sudburyite (PdSb) (P63/mmc), +3% biaxial strain in the (0001) plane, other dimensions held | DFT-LDA | density of states within about 0.2 eV of the Fermi energy 0.505 states/eV per atom | Fermi-surface average of vF 7.597 10⁵ m/s | elastic strain energy 28.74 meV atom⁻¹ | half-trace of the in-plane stress tensor (compression negative) 6.903 GPa
zinc-blende ZnSe (F-43m) | DFT (PBE) | E_form -0.71 eV per atom [experiment: formation enthalpy -163.2 kJ/mol (298 K)]
trigonal AlRuNi (P3m1), constrained to the NiCuAl lattice | MACE-MPA-0 (machine-learned potential) (remark: without LO-TO splitting) | highest phonon wavenumber at q = 0 (without LO–TO splitting) 376 cm^-1
trigonal CdPb2STe2 (P-3m1) | PET-OMAD-S (machine-learned potential) | C44 27.22 GPa | Poisson's ratio (Voigt–Reuss–Hill average) 0.317 | aggregate compressional wave velocity VP 3.085 km s⁻¹ | vt (polycrystal) 1.598 km s⁻¹ | θD from the mean sound velocity 174.2 K
NbAs (I41md), at 5 GPa | PET-OMAD-S (machine-learned potential) | C44 80.79 GPa | Poisson's ratio (Voigt–Reuss–Hill average) 0.303 | aggregate compressional wave velocity VP 5.850 km s⁻¹ | vt (polycrystal) 3.112 km s⁻¹ | θD from the mean sound velocity 405.1 K [experiment: NbAs (Weyl semimetal phase, I41md) at ambient pressure: Debye temperature 450 K (single crystal, calorimetric, thermal relaxation calorimetry)]
rhombohedral WVCP (R3m) | PET-MAD-S 1.6 (machine-learned potential) (remark: without LO-TO splitting) | highest phonon wavenumber at q = 0 (without LO–TO splitting) 654 cm^-1
AlWC2 (P-6m2) | DFT (PBEsol) | density of states within about 0.2 eV of the Fermi energy 0.236 states/eV per atom | Fermi-surface average of vF 7.939 10⁵ m/s | Voigt–Reuss–Hill shear modulus 101.1 GPa | Young's modulus (Voigt–Reuss–Hill average) 266.9 GPa | Drude plasma energy ħω_p averaged over directions 6.062 eV | free-carrier plasma energy in the ab plane 5.521 eV
rock-salt LaTe | DFT-LDA | density of states within about 0.4 eV of the Fermi energy 0.604 states/eV per atom